First-principles data

We ran r²SCAN on tetragonal Li2NaTaS4 (P-42m, no. 111) (biaxial ε∥ = +3%, (001) plane) and found that its lattice constant a is 6.267 Å, its c lattice constant is 6.843 Å, its ρ_calc is 2.138 g/cc, its average nearest-neighbor distance ⟨dNN⟩ is 2.423 Å, its minimum first-shell distance around Li is 2.572 Å and its longest Li–neighbour distance in the first coordination sphere is 2.572 Å. We ran PBEsol on orthorhombic Mn2Fe3 (Fmmm, no. 69) (P = 3 GPa) and found that its lattice constant a is 2.759 Å, its lattice constant b is 3.903 Å, its c lattice constant is 19.69 Å, its ρ_calc is 8.693 g/cc, its average nearest-neighbor distance ⟨dNN⟩ is 2.377 Å and its minimum first-shell distance around Mn is 2.357 Å. When hexagonal La2Pd2GeAs (P-6m2, no. 187) (P = 2 GPa) is calculated with r²SCAN, the lattice constant a is 4.349 Å, the c lattice constant is 8.190 Å, the ρ_calc is 7.899 g/cc and the average nearest-neighbor distance ⟨dNN⟩ is 2.750 Å. We ran r²SCAN on tetragonal Ga2AlPAs2 (I-4m2, no. 119) and found that its lattice constant a is 3.960 Å, its c lattice constant is 16.78 Å, its ρ_calc is 4.383 g/cc, its average nearest-neighbor distance ⟨dNN⟩ is 2.414 Å, its minimum first-shell distance around As is 2.441 Å and its longest As–neighbour distance in the first coordination sphere is 2.445 Å. When NaSc2BiO6 (R3) (at 4 GPa) is calculated with HSE06, the lattice constant a is 5.423 Å, the c lattice constant is 14.50 Å, the ρ_calc is 5.637 g/cc, the average nearest-neighbor distance ⟨dNN⟩ is 2.067 Å, the minimum first-shell distance around Sc is 2.018 Å and the longest Sc–neighbour distance in the first coordination sphere is 2.223 Å. When orthorhombic TaNb4Mo (Cmmm, no. 65) (-1% strain applied along the [100] axis) is calculated with r²SCAN, the lattice constant a is 3.232 Å, the lattice constant b is 13.99 Å, the c lattice constant is 4.642 Å, the ρ_calc is 10.26 g/cc, the average nearest-neighbor distance ⟨dNN⟩ is 2.793 Å and the minimum first-shell distance around Nb is 2.768 Å. When chalcopyrite CuGaS2 (biaxial ε∥ = -0.75%, (001) plane) is calculated with HSE06, the lattice constant a is 5.325 Å, the c lattice constant is 10.62 Å, the ρ_calc is 4.352 g/cc, the average nearest-neighbor distance ⟨dNN⟩ is 2.297 Å, the minimum first-shell distance around S is 2.290 Å and the longest S–neighbour distance in the first coordination sphere is 2.318 Å. When unstrained CuGaS2 (I-42d) is measured, a = 5.36 Å (298 K). When unstrained CuGaS2 (chalcopyrite, I-42d) is measured, the density is 4.35 g/cm³. When 1T-HfS2 (P-3m1, no. 164) (+1.2% strain applied along the [1-100] axis) is calculated with r2SCAN+D3(BJ), the lattice constant a is 3.651 Å, the c lattice constant is 5.852 Å, the ρ_calc is 6.008 g/cc, the average nearest-neighbor distance ⟨dNN⟩ is 2.535 Å, the minimum first-shell distance around Hf is 2.535 Å and the longest Hf–neighbour distance in the first coordination sphere is 2.545 Å. Experiment gives unstrained HfS2 (1T, P-3m1) a = 3.63, c = 5.854 Å. Experiment gives unstrained HfS2 (hexagonal, P-3m1) a density of 6 g/cm³. When cubic ordered In0.25Al0.75Sb (P-43m, no. 215) (P = 1 GPa) is calculated with r²SCAN, the lattice constant a is 6.234 Å, the ρ_calc is 4.679 g/cc, the average nearest-neighbor distance ⟨dNN⟩ is 2.686 Å, the minimum first-shell distance around In is 2.789 Å, the longest In–neighbour distance in the first coordination sphere is 2.789 Å and the relative volume variation is -1.800 %. When trigonal CoNiW2P4 (P-3m1, no. 164) is calculated with r²SCAN, the lattice constant a is 3.310 Å, the c lattice constant is 11.15 Å, the ρ_calc is 9.558 g/cc and the average nearest-neighbor distance ⟨dNN⟩ is 2.318 Å. We ran r²SCAN on rhombohedral BaTiO3 and found that its lattice constant a is 5.680 Å, its c lattice constant is 6.994 Å, its ρ_calc is 5.944 g/cc, its average nearest-neighbor distance ⟨dNN⟩ is 2.053 Å and its mean bond length at the Ti site for 6-fold coordination is 2.018 Å. As measured, BaTiO3 (R3m) has a = 5.657, c = 6.957 Å (diffraction). As measured, BaTiO3 (P4mm) has a density of 6.02 g/cm³ (300 K). We ran r²SCAN on rhombohedral La2Rh3Ge (R-3m, no. 166) (biaxial ε∥ = -4.5%, (0001) plane) and found that its lattice constant a is 5.471 Å, its c lattice constant is 12.51 Å, its ρ_calc is 10.13 g/cc, its average nearest-neighbor distance ⟨dNN⟩ is 2.756 Å, its minimum first-shell distance around La is 3.038 Å and its longest La–neighbour distance in the first coordination sphere is 3.319 Å. We ran r²SCAN on Nb2GaC MAX phase (P63/mmc, no. 194) and found that its lattice constant a is 3.138 Å, its c lattice constant is 13.55 Å, its ρ_calc is 7.690 g/cc, its average nearest-neighbor distance ⟨dNN⟩ is 2.345 Å, its minimum first-shell distance around C is 2.186 Å and its longest C–neighbour distance in the first coordination sphere is 2.186 Å. Experiment gives it a = 3.13 Å (H phase (Cr2AlC type)) and a density of 7.73 g/cm³. We ran r²SCAN on Cs2PbI2At2 (I4/mmm) (at 1.5 GPa) and found that its lattice constant a is 6.129 Å, its ρ_calc is 5.340 g/cc, its average nearest-neighbor distance ⟨dNN⟩ is 3.301 Å and its average distance from the I site to its 2 nearest neighbors is 3.064 Å. When cubic AlN (F-43m, no. 216) (P = 6 GPa) is calculated with r²SCAN, the lattice constant a is 4.328 Å, the ρ_calc is 3.358 g/cc, the average nearest-neighbor distance ⟨dNN⟩ is 1.874 Å, the minimum first-shell distance around N is 1.874 Å, the longest N–neighbour distance in the first coordination sphere is 1.874 Å and the relative volume variation is -2.647 %. Experimentally, AlN (point group 6mm, P63mc) at ambient pressure has a density of 3.26 g/cm³. Experimentally, AlN (zincblende, F-43m) at ambient pressure has a = 4.38 Å (298 K). We ran r²SCAN on orthorhombic SrTiSi2O7 (Cmcm, no. 63) (-0.75% strain applied along the [001] axis) and found that its lattice constant a is 5.362 Å, its lattice constant b is 14.48 Å, its c lattice constant is 7.030 Å, its ρ_calc is 3.695 g/cc, its average nearest-neighbor distance ⟨dNN⟩ is 1.712 Å and its minimum first-shell distance around O is 1.589 Å. We ran HSE06 on monoclinic ordered Ge0.25Si0.75 (P2/m, no. 10) and found that its lattice constant a is 6.391 Å, its lattice constant b is 3.874 Å, its c lattice constant is 6.696 Å, its ρ_calc is 3.142 g/cc, its average nearest-neighbor distance ⟨dNN⟩ is 2.361 Å and its angle β between the conventional lattice vectors a and c is 90.01 deg. When tetragonal HfSiO4 (I41/amd, no. 141) is calculated with r²SCAN, the lattice constant a is 6.582 Å, the c lattice constant is 5.972 Å, the ρ_calc is 6.947 g/cc, the average nearest-neighbor distance ⟨dNN⟩ is 1.705 Å and the mean bond length at the Si site for 4-fold coordination is 1.623 Å. As measured, it has a = 6.571, c = 5.972 Å (zircon-type tetragonal, ceramic, 300 K, X-ray diffraction) and a density of 7 g/cm³ (hafnon, zircon type). We ran HSE06 on half-Heusler TiIrAs (F-43m, no. 216) (P = 4 GPa) and found that its lattice constant a is 5.838 Å, its ρ_calc is 10.52 g/cc, its average nearest-neighbor distance ⟨dNN⟩ is 2.528 Å, its minimum first-shell distance around Ir is 2.528 Å, its longest Ir–neighbour distance in the first coordination sphere is 2.528 Å and its relative volume variation is -1.949 %. When orthorhombic ZrAgAl (Amm2, no. 38) is calculated with r²SCAN, the lattice constant a is 3.173 Å, the lattice constant b is 4.510 Å, the c lattice constant is 7.809 Å, the ρ_calc is 6.720 g/cc, the average nearest-neighbor distance ⟨dNN⟩ is 2.751 Å and the mean bond length at the Al site for 3-fold coordination is 2.603 Å. We ran r²SCAN on cubic InN (P = 2.5 GPa) and found that its lattice constant a is 4.971 Å, its ρ_calc is 6.968 g/cc, its average nearest-neighbor distance ⟨dNN⟩ is 2.152 Å, its minimum first-shell distance around N is 2.152 Å, its longest N–neighbour distance in the first coordination sphere is 2.152 Å and its relative volume variation is -1.704 %. In experiments on InN (cubic, F-43m) at ambient pressure, the density is 6.97 g/cm³ (X-ray). In experiments on InN (zincblende, F-43m) at ambient pressure, a = 4.97 Å. When orthorhombic B3N2P (Imm2, no. 44) (biaxial ε∥ = -0.5%, (100) plane) is calculated with r²SCAN, the lattice constant a is 2.792 Å, the lattice constant b is 8.380 Å, the c lattice constant is 3.928 Å, the ρ_calc is 3.304 g/cc, the average nearest-neighbor distance ⟨dNN⟩ is 1.637 Å and the minimum first-shell distance around B is 1.588 Å. We ran HSE06 on rhombohedral YSc2AlN4 (R-3m, no. 166) (biaxial ε∥ = +1.6%, (10-10) plane) and found that its lattice constant a is 3.169 Å, its c lattice constant is 31.49 Å, its ρ_calc is 4.701 g/cc, its average nearest-neighbor distance ⟨dNN⟩ is 2.202 Å, its minimum first-shell distance around Al is 2.105 Å and its longest Al–neighbour distance in the first coordination sphere is 2.200 Å. We ran r²SCAN on rutile WO2 (P42/mnm) and found that its lattice constant a is 4.966 Å, its c lattice constant is 2.673 Å, its ρ_calc is 10.87 g/cc, its average nearest-neighbor distance ⟨dNN⟩ is 1.965 Å, its minimum first-shell distance around W is 1.965 Å and its longest W–neighbour distance in the first coordination sphere is 2.044 Å. As measured, WO2 (monoclinic, P21/c) has a density of 10.8 g/cm³ (298 K).